Q: What does r²SCAN give for pseudowollastonite (CaSiO3) (space group C2/c, monoclinic)?
A: The high-frequency dielectric constant ε∞ is 2.72, the lowest optic-mode frequency ω_opt,min is 71 cm^-1, the wavenumber of the highest vibrational mode at the Brillouin zone center with TO–LO splitting is 1171 cm^-1 and the 1/ε∞ − 1/ε_0 is 0.259.

Task: estimate the r²SCAN, of the electrons alone, at long wavelengths result for ScClF2 (space group P4/mmm, tetragonal).
Answer: refr. index 1.613 and Δn 0.237

Task: estimate the r²SCAN+rVV10 result for NaBiCu2Cl6 (space group R-3, rhombohedral).
Answer: volume 24 Å3/atom

Task: estimate the anisotropic Eliashberg theory in PBEsol result for Ti2MoH2 (space group I4/mmm, tetragonal).
Answer: Tc (aniso. Eliashberg) 4.5 K

Task: estimate the r²SCAN with spin-orbit coupling result for PbHfO3 (space group Ima2, orthorhombic).
Answer: r²SCAN conduction-band-edge Rashba constant 0.10 eV Å, uniaxial spin fraction at the CB edge (r2SCAN) 95 %, overall proportion of CBM spin polarization along one axis from r2SCAN 94 % and ΔE_valley (VBM, r2SCAN) 0.000 meV

Q: What does r²SCAN give for NbAu2 (space group Immm, orthorhombic)?
A: The calculated bandgap energy is 0.0 eV.

Task: estimate the HSE06 result for SrMg5Sb4 (space group P-3m1, trigonal).
Answer: calculated bandgap energy 0.9 eV

Task: estimate the r²SCAN result for NbRh6Si4 (space group P-6m2, hexagonal).
Answer: ΔEf -0.8 eV/atom

Task: estimate the r²SCAN result for TaMoH3 (space group P4/nmm, tetragonal).
Answer: highest zone-centre vibrational wavenumber excluding the longitudinal-optical (LO) shift 1365 cm^-1, lowest optic-mode frequency ω_opt,min 87 cm^-1 and H vibrational wavenumber (in phase with its own images) 1257 cm^-1

Q: What does a learned potential, which relaxed it where DFT didn't give for Ba2CaSi (space group P63/mmc)?
A: The average atomic volume at the MLIP-relaxed geometry is 34.38 Å3/atom, the ML-potential formation energy at its own relaxed geometry is -0.221 eV/atom and the energy above the hull after geometry optimization with a machine-learning force field alone is 143 meV atom⁻¹.

Task: estimate the r²SCAN result for CsNaS (space group P4/nmm).
Answer: high-frequency dielectric constant ε∞ 3.60

Task: estimate the PBEsol result for LaGa2Al2 (space group I4/mmm, tetragonal).
Answer: resistivity anisotropy ρ_max/ρ_min 1.58, electron-phonon resistivity at 300 K along the direction of highest conductivity 13.66 uOhm cm, resistivity of a square wire of width 8 nm at 300 K 25.8 uOhm cm and phonon-limited resistivity–density product at 300 K 98.5 μΩ cm g/cm³

Task: estimate the r²SCAN result for Bi2ScGaO6 (space group R3, rhombohedral).
Answer: magnetization M 0.0 Bohr magnetons per atom

Q: What does r²SCAN, of the electrons alone, at long wavelengths give for BiTaO4 (space group C222_1, orthorhombic)?
A: The refr. index is 1.951 and the Δn is 0.071.

Q: What does HSE06 give for CsSbO2 (space group C2/c, monoclinic)?
A: The volume is 25 Å3/atom.

Q: What does r²SCAN, for the best-conducting or the mean polarisation give for LiPdCd2 (space group Fm-3m, cubic) (remark: above a zero of ε1 at 7.66 eV that is too damped to count)?
A: The lowest plasmon energy for the most conductive or the average polarisation is 10.44 eV.

Task: estimate the r²SCAN result for Ac3RuIr2Sn3 (space group P-62m, hexagonal).
Answer: volume 25 Å3/atom

Q: What does r²SCAN give for NaAgF2 (space group Pmmn, orthorhombic)?
A: The magnetization M is 0.0 Bohr magnetons per atom.

Q: What does r²SCAN+D3 give for CaAlSiH (space group P-3m1)?
A: The calculated Kane energy parameter of the lowest vertical band-to-band transition is 1.90 eV.

Q: What does r²SCAN give for ordered Zr0.5Ti0.5O2 (space group Cmm2, orthorhombic) (remark: without LO-TO splitting)?
A: The highest-frequency Γ mode without LO–TO splitting is 811 cm^-1.
When Zr0.5Ti0.5O2 (alloy, Pbcn) is measured, the highest zone-centre phonon is 799 cm⁻¹ (Raman spectroscopy).

Q: What does r²SCAN give for GaAl4Sb5O20 (space group Cmmm)?
A: The ρ is 5.94 g cm⁻³, the signed distance to the hull of all other phases (positive above) is 9 meV atom⁻¹ and the cohesive energy is 5.09 eV/atom.

Q: What does PBEsol, at 300 K with vibrations give for Y2CuAg2 (space group I4/mmm, tetragonal)?
A: The V(300 K) from PBEsol including phonons is 20.68 Å3/atom.

Task: estimate the r²SCAN+D4 result for Cu2UO2Cl4 (space group I4/m, tetragonal).
Answer: volume 22 Å3/atom

Task: estimate the HSE06 result for Cs2P2S6 (space group Immm, orthorhombic).
Answer: calculated Eg^dir 2.93 eV